Simulation summary

1. Y4C2F in Imma: r2SCAN bulk modulus 84 GPa
2. Mg₂Zn₂In₃ in Cmmm, No. 65: r2SCAN bulk modulus 48 GPa
3. potassium tetrafluoromanganate(III) (KMnF₄) in P2₁/c, No. 14: r2SCAN+U bulk modulus 43 GPa
4. La₂Au₇Al₃ in P2/m, No. 10: r2SCAN bulk modulus 113 GPa
5. NbFeRhIr in I4̄m2, No. 119: r2SCAN bulk modulus 244 GPa
6. roubaultite (Cu₂U₃O₈(CO₃)₂(OH)₂·4H₂O): r2SCAN+rVV10 bulk modulus 48 GPa
7. SrCaHf2O6 in Imm2: r2SCAN bulk modulus 169 GPa
8. Au₂Ga in P2₁/m, No. 11: r2SCAN bulk modulus 107 GPa
9. AgZnInSe₃ in Cm, No. 8: r2SCAN+rVV10 bulk modulus 58 GPa
10. bismuth telluride chloride (BiTeCl) in P6₃mc, No. 186: r2SCAN+rVV10 bulk modulus 24 GPa; vs experiment: bulk modulus = 29 GPa (hexagonal layered low-pressure phase, high-pressure powder XRD)
11. Sr₂LaBiO₆ in R3̄, No. 148: r2SCAN bulk modulus 110 GPa
12. HfZrMoPd in P4mm: r2SCAN bulk modulus 157 GPa
13. Au₄Sn₃ in I4̄3d, No. 220: r2SCAN bulk modulus 88 GPa
14. Mg₂NiRh in P4/mmm, No. 123: r2SCAN bulk modulus 114 GPa
15. C₆H₄BO₂Cl in C2/c, No. 15: r2SCAN+rVV10 bulk modulus 12 GPa
16. ZrNb₅ in Cmmm, No. 65: r2SCAN bulk modulus 153 GPa